Simulation summary

2H-SnS2 (P-3m1); PBE0@PBE; calculated band gap Eg 2.6 eV [observed: band gap 2.2 eV (n-type)]
ZrO2 (P42/nmc); HSE06@PBE; calculated band gap Eg 6.1 eV [observed: band gap 5.8 eV (tetragonal)]
Hf3GeO8 (C2/m); r2SCAN; calculated band gap Eg 3.0 eV
CdI2-type hafnium diselenide, free-standing 2D crystal, 2-layer; HSE06@PBE; calculated band gap Eg 1.4 eV [observed: bulk HfSe2 (P-3m1): band gap 1.1 eV]
BeZnO₂ (110) surface (No. 122), t_film = 9.0 Å; PBEsol; calculated band gap Eg 2.7 eV
silver diphosphide (No. 14); PBEsol; calculated band gap Eg 0.6 eV
AuTl₂ (101) surface (No. 140), t_film = 6.8 Å; optB88-vdW; calculated band gap Eg 0.0 eV [observed: bulk AuTl2 (CuAl2 type (C16), metastable, I4/mcm): band gap 0 eV (a metal, no gap)]
ordered Al₀.₇₅Ga₀.₂₅Sb (No. 215); PBE; calculated band gap Eg 0.5 eV
ordered Ga₀.₄Al₀.₆Sb (No. 5); HSE06@PBE; calculated band gap Eg 1.5 eV
HfZr₂Se₆ (No. 148), free-standing 2D crystal, 2-layer; LDA; calculated band gap Eg 0.4 eV
Si₃C (11-20) surface (No. 160), t_film = 9.9 Å; WC; calculated band gap Eg 0.0 eV
M'-YTaO4 (P2/c); HSE06; calculated band gap Eg 5.6 eV [observed: optical gap 5.1 eV (at an unstated temperature, from absorption and luminescence, on a powder)]
CaF2-type cobalt disilicide (111) surface, t_film = 15.3 Å; r2SCAN; calculated band gap Eg 0.0 eV
wurtzite cadmium oxide; r2SCAN; calculated band gap Eg 0.2 eV [observed: CdO (Fm-3m): optical gap 2.5 eV (direct)]
ordered K₀.₅Na₀.₅I (11-20) surface (No. 166), t_film = 4.7 Å; r2SCAN; calculated band gap Eg 4.4 eV
Janus PtSSe, free-standing 2D crystal, 2-layer; PBE+D3(BJ); calculated band gap Eg 0.4 eV
Al₅GaN₆ (10-10) surface (No. 157), t_film = 14.1 Å; HSE06@PBE; calculated band gap Eg 4.2 eV
HfZr3C4 (I4/mmm); PBE; calculated band gap Eg 0.0 eV
LiNbO3-type ZnSnO3 (R3c); HSE06; calculated band gap Eg 3.0 eV [observed: band gap 3.4 eV]
ordered K₀.₅Na₀.₅H (110) surface (No. 123), t_film = 10.3 Å; HSE06; calculated band gap Eg 3.8 eV
Bi₄Sb₄Se₆TeS₅ (No. 6); PBE+D3; calculated band gap Eg 0.4 eV
Pt₂Pd₃, slab model of the (100) surface, parent-cubic {211} orientation, thickness of about 8 Å, with replacement of the outermost palladium by ruthenium; PBE; calculated band gap Eg 0.0 eV
InGa2N3 (Cmc21), (100) surface, 14.9 Å film; HSE06@PBE; calculated band gap Eg 2.3 eV
Mg₂ZnCdTe₄ (No. 6); r2SCAN; calculated band gap Eg 1.8 eV